Simulation summary

Task: estimate the MACE-MPA-0 (machine-learned potential) result for trigonal diyttrium dioxide sulfide.
Answer: min. optical phonon freq. at Γ (imag. as negative) 122.9 1/cm

Q: What does SCAN+rVV10 give for wurtzite-derived Zn2PN3?
A: The calculated E_gap is 3.07 eV.
When it is measured, the band gap is 3.8 eV (powder, 295 K, diffuse reflectance).

Task: estimate the HISS+SOC result for monoclinic LiHg2TlTe2Se2 (C2, no. 5).
Answer: calculated E_gap 0.72 eV

Task: estimate the HISS result for NaLi2Zr3Rh3Sn3 (Imm2).
Answer: calculated Eg (direct) 1.816 eV